Al4 Fe3 Ru1 (No. 123) | GGA-PBEsol | lowest optical-branch frequency at the BZ center (negative for an imaginary mode): 121.7 cm-1
Br6 Cs2 Np1 (No. 225) | GGA-PBEsol | lattice parameter a: 10.96 Å | density: 4.957 g cm⁻³ | mean nearest-neighbour distance: 2.987 Å [experimental value: a = 11.082 Å (diffraction)]
As6 B4 Ga1 In1 (No. 8), -3% uniaxial strain along [001] | r²SCAN | strain energy per atom: 10.14 meV atom⁻¹ | σ_uniaxial (tensile > 0): -6.344 GPa
TaAuGa2 (P4/mmm) | GGA-PBEsol (remark: without LO-TO splitting) | highest-frequency Γ mode without LO–TO splitting: 209 cm-1
Cu1 Ru2 Zr3 (No. 65) | MS-B86bl (remark: doubtful: it includes the strain energy of another functional's geometry) | E_form: -0.5 eV/atom
Hf1 In1 Pd2 (No. 123), +1.5% uniaxial strain along [100] | HSEsol | theoretical energy gap: 0.0 eV [experimental value: unstrained Hf1 In1 Pd2 (Heusler, Fm-3m): band gap 0 eV (a metal, no gap)]
Mg1 Ni8 (No. 139), on the lattice of Ni8Al | HISS | total magnetic moment per atom: 0.6 μ_B/atom
Ge1 Ni2 V1 (No. 139) | GGA-PBEsol | mean density of states in a window of roughly ±0.2 eV centred on EF: 1.116 states/eV per atom | mean magnitude of the group velocity on the Fermi surface: 1.743 10⁵ m/s | degree of spin polarisation around EF: 32.29 % | largest local magnetic moment (spin contribution): 0.550 μB